We ran PET-OMat-S (machine-learned potential) on Mg3BN3 (magnesium boronitride) (space group P4/mmm) (-1.2% axial strain in the [001] direction) and found that its average lattice thermal conductivity at 300 K is 12.92 W/(m·K), its κL (⊥ c, 300 K) is 15.74 W/(m·K), its lattice thermal conductivity κL along c at 300 K is 7.265 W/(m·K) and its direction-averaged lattice contribution to the thermal conductivity at 300 K with every element isotopically pure is 13.28 W/(m·K). When CaWO4 (space group I41/a) is calculated with DFT-PBEsol, the volume is 12.8 Å3/atom. Measurements on it find a volume of 13.02 Å³/atom (298 K, diffraction). When γ′-Ni3Al (space group Pm-3m) (-0.8% biaxial strain in the (001) plane) is calculated with DFT-HSE06, the net magnetic moment μ is 0.30 μB per atom. In experiments on unstrained Ni3Al (L12, Pm-3m), the saturation moment per atom is 0.0575 μB. We ran DFT-HSE06 on TaZr2SiC4 (space group P3m1) (at 4.5 GPa) (remark: without LO-TO splitting) and found that its maximum zone-center phonon frequency (no LO-TO splitting) is 826 cm-1. We ran DFT-HSE06 on FeAlF5 (space group Immm) and found that its volume is 11.9 Å3/atom. When it is measured, the volume is 11.71 Å³/atom (diffraction). When InGa4Sb5 (space group I-4m2) is calculated with DFT-PBEsol, the Hill-averaged shear modulus GH is 27.69 GPa, the Young's modulus (Voigt–Reuss–Hill average) is 69.96 GPa, the elastic stiffness c11 is 90.21 GPa, the elastic stiffness c12 is 21.05 GPa, the elastic stiffness c13 is 36.31 GPa and the elastic stiffness c33 is 75.82 GPa. When Sc3Pd2Zn (space group P4/mmm) is calculated with DFT-r2SCAN, the volume is 18.0 Å3/atom. We ran DFT-HSE06 on Be4CdTe5 (space group I-4m2) (-1.6% axial strain in the [001] direction) and found that its average lateral strain is 0.518 %. We ran DFT-HSE06 on LaAgGa2Al (space group I-4m2) and found that its volume is 20.6 Å3/atom. When Hg3Pb2Se5 (space group R3m) is calculated with r2SCANh, the calculated VBM–CBM gap is 0.64 eV. When corundum-type gallia (biaxially strained by -3.6% in the (10-10) plane, cell otherwise fixed) is calculated with DFT-r2SCAN, the mean nearest-neighbour (NN) spacing is 1.871 Å, the minimum first-shell coordination distance d_min of O is 1.866 Å and the longest O–X distance (X = first-shell neighbor) is 2.048 Å. We ran HISS on CaAu2Sn2 (space group I4/mmm) and found that its volume is 24.5 Å3/atom.